| Compound | Space group | Case | observed | Theory | Calculated minimum direct energy gap [eV] |
|---|---|---|---|---|---|
| CdHgSeTe | R3m | (11-20) surface, 8.9 Å film | - | HSEsol | 1.682 |
| hexagonal-diamond germanium | - | (0001) surface, H-capped slab of thickness 10.1 Å | - | HSE06 | 0.767 |
| monoclinic InGaAlN3 | P2_1 | - | - | PBE+D3 | 1.718 |
| monoclinic Cs2HfS3 | P2_1/m | - | - | HSE06@PBE | 2.534 |
| zabuyelite (lithium carbonate) | C2/c | (001) surface, 5.8 Å slab | bulk Li2CO3 (C2/c): optical gap = 7.5 eV (roughly, between 7.1 and 7.6 eV by the onset's assumed shape, at 295 K, by reflection electron energy loss spectroscopy) | PBE0@PBE | 7.514 |
| monoclinic Mg2SnBr6 | C2/m | ultrathin sheet, 2-layer stack | - | HSE06@PBE | 3.940 |
| trigonal SrBiSbO6 | P312 | - | - | HSE06@PBE | 3.443 |
| hexagonal lead(II) bromide | P6_3mc | ultrathin sheet, 1 layer thick | bulk PbBr2 (Pnma): optical gap = 3.97 eV (8 K, polarized reflectance) | HSE06@PBE | 4.029 |
| orthorhombic Ga2AlP3 | Imm2 | (100) surface, 11.7 Å slab | - | HSE06@PBE | 2.250 |
| 3R-MoSSe | - | ultrathin sheet, 3-layer stack | - | HSE06@PBE | 0.899 |
| trigonal SnSi3 | P3m1 | - | - | HSEsol | 0.667 |
| InGaAlAs3 | - | (10-10)-oriented slab, ~7 Å thick, indexed on the ordered crystal's axes | - | PBEsol+D3(BJ) | 0.878 |
| monoclinic Ge2Si3 | C2/m | - | - | HSE06@PBE | 1.383 |
| monoclinic LN | C2/c | (001) surface, 9.8 Å slab | bulk LiNbO3 (R3c): smallest direct gap = 4.0 eV (single crystal, 298 K, direct transition) | PBEsol | 2.793 |
| wurtzite GaAs | P63mc | (10-10) surface, 6.9 Å film | bulk GaAs (F-43m): band gap = 1.43 eV (bulk) | PBE+D3(BJ) | 1.169 |
| B1 lead(II) telluride | - | - | smallest direct gap = 0.32 eV (rocksalt, 300 K, direct) | LDA | 0.591 |
| monoclinic Ga3Se2S | Cm | - | - | rev-vdW-DF2 | 0.883 |
| LaYO3 | P3m1 | (11-20) surface, 7.6 Å film | - | PBE0@PBE | 5.285 |
| LiAlF4 | - | (110) film, about 9 Å thick, with Br for the outermost F | - | HSE06@PBE | 5.868 |
| NbAs | I41md | (100) surface, 3.4 Å film | - | HSE06 | 0.169 |
| trigonal Cd2HgSeTe2 | P3m1 | (11-20) surface, 9.0 Å slab | - | HSE06 | 1.806 |
| orthorhombic LiNO2 | Imm2 | (110) surface, 13.9 Å slab | - | PBEsol | 2.033 |
| rhombohedral LiNbS3 | R3c | (11-20) surface, 6.3 Å slab | - | HSE06@PBE | 2.274 |
| Cd2ZnTe3 | P3m1 | - | - | HSE06@PBE | 1.319 |